B2 ruthenium aluminide (#221) by DFT-PBEsol -> density of states within about 0.2 eV of the Fermi level 0.781 states/eV per atom, mean Fermi velocity 5.649 10⁵ m/s
LaCu4In (#65) by WC (remark: doubtful: it includes the strain energy of another functional's geometry) -> energy of formation -0.16 eV/atom
Rh2CoPtAl4 (R-3m), +2% biaxial strain in the (0001) plane by DFT (LDA) -> density of states within about 0.2 eV of the Fermi level 0.603 states/eV per atom, spin polarisation near the Fermi level 9.84 %, largest spin moment on one atom 0.494 μB
ScTe (scandium monotelluride) (#194) by MACE-MPA-0 (machine-learned potential) -> volume 25.5 Å³/atom; vs expt.: volume = 24.71 Å³/atom (293 K, diffraction)
HfAgZn2 (#225) by PBEsol+SOC -> volume 16.0 Å³/atom
BaSrCa4P4 (C2/m) by evGW@r²SCAN -> theoretical band gap 2.90 eV
Hf2NbAl (#63), -1% uniaxial strain along [001] by DFT-HSE06 -> theoretical band gap 0.00 eV
HfMn2As2 (#139), +1% biaxial strain in the (110) plane by PET-OMat-S (machine-learned potential) -> volume 15.1 Å³/atom
BaPt3Cu2 (P6/mmm), +2.4% uniaxial strain along [0001] by DFT-HSE06 -> volume 18.4 Å³/atom
MoSn3S2Se6 (#156) by rev-vdW-DF2 -> volume 24.0 Å³/atom
Na3Ca3Sb2Bi (P-62m) by DFT-PBEsol -> energy of formation -0.75 eV/atom
AlB2-type BaGa2 (P6/mmm) by SOGGA11 -> elastic constant C33 60.66 GPa, elastic constant C44 20.09 GPa, Poisson's ratio (Hill average) 0.177, longitudinal speed of sound in a polycrystal 3.623 km/s, transverse speed of sound in a polycrystal 2.270 km/s, elastic Debye temperature 236.7 K
AgAuCl4 (C2/m), on the lattice of AgAuBr4 by HSE06+D3(BJ) -> theoretical band gap 1.98 eV
KRhS2 (#160) by DFT-PBEsol (remark: doubtful) -> static permittivity 12.0
CuNiO2 (#12), spins up-up-down by LDA+U -> density of states within about 0.4 eV of the Fermi level 0.371 states/eV per atom, spin polarisation near the Fermi level 7.79 %, largest spin moment on one atom 1.605 μB, energy relative to the parallel start 402.3 meV per Ni atom
Cr2B (dichromium boride) (#140), +2% uniaxial strain along [001] by SevenNet-0 (machine-learned potential) -> energy relative to the unstrained cell 2.747 meV/atom, uniaxial stress, positive in tension 4.562 GPa
Sr3Cd2SnGe (Imm2) by PET-OMat-S (machine-learned potential) -> bulk modulus 28 GPa
In3GaAl2As6 (#8), +2.4% biaxial strain in the (001) plane by DFT-PBEsol -> median energy of the optical transitions 3.201 eV, energy relative to the unstrained cell 9.144 meV/atom, mean in-plane stress, positive in tension 2.430 GPa
Pd2Ni2GeTa (#99) by DFT-r2SCAN -> density 11.24 g/cm³, mean distance to the nearest neighbour 2.455 Å, lattice constant a 3.428 Å, lattice constant c 7.337 Å, mean distance from the Ta site to its 9 nearest neighbours 2.687 Å
In4NPAs2 (#156) by DFT-r2SCAN -> density 5.572 g/cm³, mean distance to the nearest neighbour 2.440 Å, lattice constant a 4.091 Å, lattice constant c 13.45 Å, mean distance from the In site to its first shell of neighbours 2.502 Å
MgHg3TeSe3 (#8) by PET-OMAD-S (machine-learned potential) -> shear modulus (Hill average) 12.05 GPa, Young's modulus (Hill average) 33.12 GPa, Poisson's ratio (Hill average) 0.375, longitudinal speed of sound in a polycrystal 2.941 km/s, transverse speed of sound in a polycrystal 1.316 km/s, elastic Debye temperature 142.9 K
Pb2LaNbO6 (#12) by mBJ -> mean electron mass 1.13 m_e
L10 CoNi, started as Cmmm by PET-OMat-S (machine-learned potential) -> volume 10.8 Å³/atom
TiWS2Se2 (#164), +1% biaxial strain in the (0001) plane by rVV10 -> density of states within about 0.4 eV of the Fermi level 0.320 states/eV per atom, energy relative to the unstrained cell 2.591 meV/atom, mean in-plane stress, positive in tension 1.975 GPa
Ga4Al3N4As3 (R3m) by DFT-r2SCAN -> density of states within about 0.4 eV of the Fermi level 0.075 states/eV per atom
CoPt2Cu2 (#164), +2.4% uniaxial strain along [0001], other dimensions held by DFT-r2SCAN -> net moment 0.48 μB/atom
SnGe6Se3Te4 (#160) by DFT-HSE06 -> theoretical band gap 0.41 eV
Ga5N2PAs2 (#44) by AM05 (remark: doubtful: it includes the strain energy of another functional's geometry) -> energy of formation -0.28 eV/atom
Sc2Ni2Se7 (Fd-3m) by PET-OMAD-S (machine-learned potential) -> shear modulus (Hill average) 26.06 GPa, Young's modulus (Hill average) 71.33 GPa, elastic constant C11 122.8 GPa, elastic constant C12 74.34 GPa, elastic constant C44 27.36 GPa, Poisson's ratio (Hill average) 0.369
NaAg3HfTe4 (P-43m), +2.4% uniaxial strain along [001], other dimensions held by DFT-HSE06 -> mean electron mass 0.65 m_e
Zn5Ir6Al (#71), +2% uniaxial strain along [100] by DFT-r2SCAN -> longest distance from Ir to its first shell of neighbours 2.632 Å, mean transverse strain -0.556 %
TiSiGe (#38) by HISS -> density of states within about 0.2 eV of the Fermi level 0.156 states/eV per atom